Calculated properties

With PBE+D3(BJ), we obtain for tetragonal Ga$_{2}$AsBi (P$\bar{4}$m2) a volume of 27.3 Å3/atom.
With PET-MAD-S 1.6 (machine-learned potential), we obtain for orthorhombic Tl$_{2}$Ba$_{2}$CuO$_{6}$ (Cmce) ((001)-plane biaxial strain: -2.4%) a volume of 15.5 Å3/atom. Experiment gives unstrained Tl2Ba2CuO6 (Cmce) a volume of 15.87 Å³/atom (diffraction).
With PET-MAD-S 1.6 (machine-learned potential), we obtain for tetragonal Pb$_{2}$TiSnO$_{6}$ (I4/mmm) a volume of 12.9 Å3/atom.
Calculations on thiospinel CoNi$_{2}$S$_{4}$ ((100)-plane biaxial strain: +2%) with PET-MAD-S 1.6 (machine-learned potential) yield a volume of 14.8 Å3/atom.
Calculations on orthorhombic CoB (Pnma) (at 5 GPa) with PET-MAD-S 1.6 (machine-learned potential) yield a volume of 7.4 Å3/atom. Experimentally, CoB (Pnma) at ambient pressure has a volume of 7.86 Å³/atom (diffraction).
Calculations on trigonal In$_{2}$AlN$_{3}$ (P$\bar{3}$m1) (at 2 GPa) with DFT (PBE) yield a volume of 11.4 Å3/atom.
With Tersoff (force field), we obtain for triclinic SiGe (P1) a volume of 19.5 Å3/atom.
Calculations on cubic RuAgO$_{3}$ (Fd$\bar{3}$m) (ε_[111] = +1.5%, uniaxial) with DFT-LDA yield a volume of 12.2 Å3/atom.
Calculations on CsCl-type FeAl (ε_[001] = +2%, uniaxial) with RPBE yield a volume of 12.3 Å3/atom. As measured, unstrained FeAl (Pm-3m) has a volume of 12.32 Å³/atom (diffraction).
Calculations on trigonal TaW (P3m1) with PET-OMAD-S (machine-learned potential) yield a volume of 17.1 Å3/atom.
With EAM (force field), we obtain for rhombohedral FePtNi$_{2}$ (R$\bar{3}$m) a volume of 11.9 Å3/atom.
With Stillinger-Weber (force field), we obtain for Cd3SSeTe (P3m1) a volume of 28.6 Å3/atom.
Calculations on hcp Rh with PET-OMat-S (machine-learned potential) yield a volume of 14.1 Å3/atom. In the lab, Rh (Fm-3m) shows a volume of 13.75 Å³/atom (diffraction).
With LAK, we obtain for zinc-blende GaAs (F-43m) a volume of 23.9 Å3/atom. In experiments on GaAs (F-43m), the volume is 22.59 Å³/atom (diffraction).
With MACE-MPA-0 (machine-learned potential), we obtain for HfTa (Cmmm) (remark: doubtful: it relaxed to a cell whose proportions differ from the given one's by over 8%) a volume of 20.0 Å3/atom.
Calculations on tetragonal NbAs (I4$_{1}$md) with DFT (PBEsol) yield a volume of 17.1 Å3/atom. Experiment gives it a volume of 17.39 Å³/atom (diffraction).
With MACE-MPA-0+D3(BJ) (machine-learned potential), we obtain for β-Si3N4 (P63/m) (+1.5% uniaxial strain along [11-20]) a volume of 10.5 Å3/atom. As measured, unstrained Si3N4 (P63/m) has a volume of 10.39 Å³/atom (200 K, diffraction).
Calculations on monoclinic Cd$_{4}$CuGaO$_{6}$ (P2/m) with DFT-LDA yield a volume of 11.5 Å3/atom.
Calculations on rhombohedral LaSbSc$_{2}$O$_{6}$ (R32) with DFT (PBEsol) yield a volume of 12.9 Å3/atom.
Calculations on orthorhombic Ag$_{3}$LiS$_{2}$ (Ibam) (ε_[100] = +1.5%, uniaxial) with DFT (PBEsol) yield a volume of 20.8 Å3/atom.
With DFT (PBE), we obtain for orthorhombic Pr$_{3}$Ni$_{4}$Ge$_{4}$ (Immm) a volume of 19.0 Å3/atom.
Calculations on orthorhombic WMo (Amm2) (ε_[010] = +1.5%, uniaxial) with EAM (force field) yield a volume of 15.9 Å3/atom.
With PET-OMat-S (machine-learned potential), we obtain for rhombohedral GaAlO$_{3}$ (R32) a volume of 9.4 Å3/atom.
With PBE+U, we obtain for cubic CaMn$_{3}$Ge$_{4}$O$_{12}$ (Im$\bar{3}$) a volume of 10.4 Å3/atom.